Computed values

Crystal  Symmetry  System  Functional  Remark  Result  experimental value
AlB2-type ZrB2  P6/mmm, hexagonal  -  r²SCAN  -  a 3.168 angstrom; length of lattice vector c 3.551 angstrom  a = 3.17, c = 3.532 Å (polycrystal, X-ray diffraction)
strontiofluorite (SrF2)  -  -  revPBE+D3  -  aggregate shear modulus 30.8 GPa; isotropic Young's modulus 79.2 GPa; isotropic Poisson ratio ν 0.287; stiffness matrix element C11 112 GPa; stiffness matrix element C12 36.9 GPa; stiffness matrix element C13 36.9 GPa  shear modulus = 34.6 GPa (fluorite, 300 K, Hill average of single-crystal constants, ultrasonic pulse), Young's modulus = 88 GPa (298 K), Poisson's ratio = 0.29 (cubic, 293 K, polycrystal average from single-crystal data), C11 = 124.6 GPa (single crystal, 300 K), C12 = 43.05 GPa (fluorite, single crystal, 300 K, ultrasonic)
ZnTe  F-43m  -  revPBE+D3  -  B_0 51 GPa  bulk modulus = 51 GPa (cubic ZnS type, mean cation polyhedral modulus, equals crystal's by symmetry)
S4 Ta1 Tl3  I-43m, cubic  structure from r2SCAN with the rVV10 vdW correction  B3LYP  -  calculated minimum direct band gap 3.72 eV  band gap = 2.7 eV (optical absorption edge)
Bi12SiO20  I23  -  BLYP  -  a 10.491 angstrom  a = 10.104 Å (sillenite, single crystal)
PbAlO(BO3)  Pnma  -  rev-vdW-DF2  -  cell volume per atom 12 Å³ per atom  volume = 11.33 Å³/atom (diffraction)
Na2 O7 Ti3  P2_1/m, monoclinic  -  r²SCAN  -  a 8.551 angstrom; unit cell dimension b 3.784 angstrom; length of lattice vector c 9.137 angstrom; β 101.72 °  -
H3PO4  P21/c  -  r²SCAN  -  a 5.761 angstrom; unit cell dimension b 4.787 angstrom; length of lattice vector c 11.660 angstrom; β 95.75 °  -
alpha-GaN  -  -  r2SCANh  without LO-TO splitting  highest optical phonon frequency at Γ 711 cm-1  highest zone-centre phonon = 692 cm⁻¹ (300 K, inelastic x-ray scattering)
beta-CdTeO3  Pnma  -  BLYP  -  cell volume per atom 17 Å³ per atom  volume = 14.95 Å³/atom (293 K, diffraction)
rhombohedral Sb2Te3  -  -  r²SCAN  -  length of lattice vector c 32.358 angstrom  a = 4.25, c = 30.3 Å (tetradymite, 298 K)
In1 P1 S4  I-4, tetragonal  based on the r2SCAN crystal structure  HSE  -  calculated energy gap 3.5 eV  band gap = 3.44 eV
A15 Cr3Ir  -  -  vdW-DF2  -  sound velocity, longitudinal 5.27 km s⁻¹; transverse speed of sound 2.81 km s⁻¹; Debye temperature θ_D 389 K  Debye temperature = 449 K (calorimetric, specific heat)
Al1 Ni2 Zr1  Fm-3m, cubic  -  BEEF-vdW  -  cell volume per atom 15 Å³ per atom  -
Heusler Ni2NbAl  -  -  GGA-PBE  -  a 5.996 angstrom  a = 5.974 Å (Cu2MnAl type)
alpha-P4S3  Pnma, orthorhombic  -  HSE  -  cell volume per atom 31 Å³ per atom  volume = 24.29 Å³/atom (diffraction)